DFT (PBEsol) gives Al3P2As (space group #156) (-1.2% biaxial strain in the (0001) plane) a volume of 20.9 Å³ per atom.
WC predicts that the scandium indium oxide ScIn3O6 (space group #146) (+1.5% biaxial strain in the (0001) plane) has a volume of 12.8 Å³ per atom.
DFT (PBEsol) predicts that face-centered cubic Rh (at 3 GPa) has a volume of 13.4 Å³ per atom. In experiments on Rh (Fm-3m) at ambient pressure, the volume is 13.75 Å³/atom (diffraction).
DFT (r2SCAN) predicts that B2 TiCo (space group #221) has a volume of 13.3 Å³ per atom.
GFN1-xTB (tight binding) gives ordered GaP0.8As0.2 (space group #160) (at 2 GPa) a volume of 22.1 Å³ per atom.
DFT (PBEsol) gives GeC7 (space group #215) (-0.5% biaxial strain in the (001) plane) a volume of 7.0 Å³ per atom.
PET-MAD-S 1.6+D3(BJ) (machine-learned potential) predicts that In4TeSeS2 (space group P3m1) has a volume of 29.0 Å³ per atom.
DFT (PBEsol) predicts that the lead cadmium mercury selenide PbCd6HgSe8 (space group #6) (+1.5% biaxial strain in the (001) plane) has a volume of 29.9 Å³ per atom.